Calculated properties

* Cs2CuCrO4 [Cmc21]: PBE+U mean atomic volume 20.1 Å³/atom
* Pb6SeTe5 [P-3m1], -2% uniaxial strain along [11-20]: GFN1-xTB (tight binding) mean atomic volume 29.3 Å³/atom
* Ga2NP [P3m1], +1.2% uniaxial strain along [0001]: PET-MAD-S 1.6 (machine-learned potential) mean atomic volume 15.7 Å³/atom
* WSSe [P3m1]: PBE+D3(BJ) mean atomic volume 18.6 Å³/atom
* trigonal ordered In₀.₅Ga₀.₃₇₅Al₀.₁₂₅N [P3m1], (11-20) plane strained biaxially by -1.5%: PBEsol mean atomic volume 13.1 Å³/atom
* monoclinic PbHf₂SiO₈ [Pm]: r2SCAN mean atomic volume 11.6 Å³/atom
* AlB2-type MgB₂ [P6/mmm]: LDA mean atomic volume 9.2 Å³/atom [experimental value: volume = 9.68 Å³/atom (diffraction)]
* 15R-ZnS [R3m], R3m (form 2) before relaxation: Stillinger-Weber (force field) mean atomic volume 19.7 Å³/atom [experimental value: volume = 19.85 Å³/atom (15-layer polytype, diffraction)]
* tetragonal SnWSe₅ [I4mm]: PBE mean atomic volume 47.5 Å³/atom
* HfTiN2 [P4/mmm], -0.8% uniaxial strain along [110]: r2SCAN mean atomic volume 10.6 Å³/atom
* rhombohedral V₅CN₄ [R-3m], (11-20) plane strained biaxially by -2%: r2SCAN mean atomic volume 8.5 Å³/atom
* monoclinic ordered In₀.₅Ga₁.₅O₃ [Cm], uniaxial strain ∥ [001]: -2%: PET-OMat-S (machine-learned potential) mean atomic volume 11.8 Å³/atom
* B2 SrCd: PBE mean atomic volume 33.7 Å³/atom [experimental value: volume = 32.07 Å³/atom (diffraction)]
* rhombohedral InTe [R3m]: MACE-MPA-0+D3(BJ) (machine-learned potential) mean atomic volume 35.2 Å³/atom [experimental value: InTe (Fm-3m): volume = 29.22 Å³/atom (diffraction)]
* monoclinic NbHfS₄ [P2/m], at 1 GPa: PBE+D3(BJ) mean atomic volume 19.3 Å³/atom
* h-MgO [P6₃/mmc]: LDA mean atomic volume 10.7 Å³/atom [experimental value: MgO (Fm-3m): volume = 9.33 Å³/atom (diffraction)]
* orthorhombic Cu₆SnSb [Pmm2]: PBE mean atomic volume 14.9 Å³/atom
* rhombohedral SnSi₆C₇ [R3m], (0001) plane strained biaxially by -1%: r2SCAN mean atomic volume 10.9 Å³/atom
* monoclinic ordered Mg₀.₅Zn₀.₅O [Cm]: rigid-ion Morse (force field) mean atomic volume 11.9 Å³/atom
* orthorhombic Ti₄VCN₄ [Immm], (001) plane strained biaxially by -0.8%: GFN1-xTB (tight binding) mean atomic volume 8.7 Å³/atom
* hexagonal La₂GeMoN₄ [P-6m2]: PET-MAD-S 1.6 (machine-learned potential) mean atomic volume 14.1 Å³/atom
* WC-type MoN [P-6m2], +0.8% biaxial strain in the (0001) plane: rSCAN mean atomic volume 10.2 Å³/atom [experimental value: unstrained MoN (P63mc): volume = 10.01 Å³/atom (diffraction)]
* orthorhombic Mg₇PbSe₆Te₂ [Amm2], uniaxial strain ∥ [001]: -1.2%: PET-MAD-S 1.6 (machine-learned potential) mean atomic volume 29.5 Å³/atom
* trigonal TiWC [P3m1], (10-10) plane strained biaxially by -1%: r2SCAN mean atomic volume 12.4 Å³/atom
* hexagonal Au₄In [P-6m2]: PET-OMat-S (machine-learned potential) (remark: doubtful: it relaxed to a cell whose proportions differ from the given one's by over 8%) mean atomic volume 19.4 Å³/atom
* cubic Ba₂ZnTeO₆ [Fm-3m]: PBE mean atomic volume 14.6 Å³/atom
* orthorhombic CdHgZnTe₃ [Imm2]: Stillinger-Weber (force field) mean atomic volume 31.9 Å³/atom
* tetragonal NbZrSi₂O₈ [I-4m2]: MACE-MPA-0 (machine-learned potential) mean atomic volume 11.1 Å³/atom
* trigonal LiGaS₂ [P3m1]: LDA mean atomic volume 19.2 Å³/atom [experimental value: LiGaS2 (Pna21): volume = 19.90 Å³/atom (diffraction)]
* rhombohedral TiTaCSi [R3m]: PET-OMat-S (machine-learned potential) mean atomic volume 13.6 Å³/atom
* orthorhombic ordered PbZr₀.₅Ti₀.₅O₃ [Pmm2]: PBE mean atomic volume 14.4 Å³/atom
* orthorhombic MgFeSn₂H₆ [Amm2]: MACE-MPA-0 (machine-learned potential) mean atomic volume 12.6 Å³/atom